{"formula": "Al2 C1 N1 Zr4", "sg": "#149", "xc": "PET-OMat-S (machine-learned potential)", "bulk modulus K [GPa]": 124}
{"formula": "TiWCo3Ni3", "sg": "Pmm2", "xc": "PBE", "average volume per atom [Å³/atom]": 11.7}
{"formula": "strontium hafnium oxide SrHfO3", "sg": "#99", "xc": "SevenNet-l3i5+D3(BJ) (machine-learned potential)", "remark": "doubtful", "average volume per atom [Å³/atom]": 14.0}
{"formula": "lithium niobium sulfide LiNbS3", "sg": "#167", "xc": "MACE-MPA-0 (machine-learned potential)", "average volume per atom [Å³/atom]": 20.0}
{"formula": "t-Se", "xc": "optB88-vdW", "remark": "doubtful: it relaxed to a cell whose proportions differ from the given one's by over 8%", "average volume per atom [Å³/atom]": 25.9, "expt.": "volume 26.10 Å³/atom (diffraction)"}
{"formula": "B1 SiC", "xc": "LDA", "average volume per atom [Å³/atom]": 8.0, "expt.": "SiC (R3m): volume 10.33 Å³/atom (diffraction)"}
{"formula": "KLiTa2O6", "sg": "R32", "xc": "PBEsol", "electron effective mass m* [m0]": 0.48}
{"formula": "Co-Cu-In compound CoCuIn2", "sg": "#187", "case": "at 12 GPa", "xc": "revPBE", "N(E) within ~0.2 eV of EF [states/eV per atom]": 0.629, "spin polarization around the Fermi energy [%]": -30.61, "largest local magnetic moment (spin contribution) [Bohr magnetons]": 0.631}
{"formula": "Ta5C2N3", "sg": "R-3m", "case": "at 8 GPa", "xc": "PBE", "N(E) within ~0.2 eV of EF [states/eV per atom]": 0.371}
{"formula": "LaMn4Al8", "sg": "I4/mmm", "xc": "PW91", "N(E) within ~0.4 eV of EF [states/eV per atom]": 0.685, "spin polarization around the Fermi energy [%]": -16.26, "largest local magnetic moment (spin contribution) [Bohr magnetons]": 2.155}
{"formula": "lead zirconium tin oxide Pb2ZrSnO6", "sg": "#25", "xc": "PBEsol", "computed direct band gap [eV]": 2.708}
{"formula": "C5 Ge1 Si6", "sg": "#157", "xc": "HSE06", "computed direct band gap [eV]": 2.312}
{"formula": "barium hafnium oxide BaHf3O6", "sg": "#123", "xc": "PBEsol", "heat of formation [eV atom⁻¹]": -2.81}
{"formula": "C2 Si1 W1", "sg": "#8", "case": "+0.5% [100] uniaxial strain", "xc": "PET-OMAD-S (machine-learned potential)", "average volume per atom [Å³/atom]": 11.6}
{"formula": "cadmium magnesium selenide Cd2MgSe3", "sg": "#119", "xc": "PET-OMAD-S (machine-learned potential)", "remark": "without LO-TO splitting", "highest phonon wavenumber at q = 0 (without LO–TO splitting) [1/cm]": 282}
{"formula": "Ga2PSb", "sg": "P4/mmm", "xc": "PBE", "computed band gap [eV]": 0.00}
{"formula": "ordered Ga0.8Al0.2As0.8Sb0.2", "sg": "#44", "case": "-3.6% [001] uniaxial strain", "xc": "GW (G0W0 from PBEsol)", "computed direct band gap [eV]": 0.745}
{"formula": "cesium scandium chloride Cs3ScCl6", "sg": "#225", "xc": "B3LYP", "computed band gap [eV]": 5.98}
{"formula": "PbMgSSe", "sg": "P3m1", "xc": "PBE+U", "electron effective mass m* [m0]": 0.43}
{"formula": "silver iodide Ag2I3", "sg": "#167", "case": "at 8 GPa", "xc": "r²SCAN+D3(BJ)", "N(E) within ~0.2 eV of EF [states/eV per atom]": 0.790}
{"formula": "SrVBi2", "sg": "I4/mmm", "case": "-1.5% biaxial strain in the (001) plane", "xc": "PBEsol", "net magnetic moment μ [μ_B/atom]": 0.70}
{"formula": "NiAs-type CrSb", "sg": "P63/mmc", "case": "at 10 GPa", "xc": "LDA", "computed band gap [eV]": 0.00, "expt.": "CrSb (P63/mmc) at ambient pressure: band gap 0 eV (metallic, no gap)"}
{"formula": "lithium tantalum oxide LiTaO3", "sg": "#15", "xc": "PBE", "average volume per atom [Å³/atom]": 12.4, "expt.": "LiTaO3 (R3c): volume 10.56 Å³/atom (diffraction)"}
{"formula": "Li-Cu-Al compound LiCuAl2", "sg": "#225", "xc": "PET-OMAD-S (machine-learned potential)", "remark": "without LO-TO splitting", "highest phonon wavenumber at q = 0 (without LO–TO splitting) [1/cm]": 418}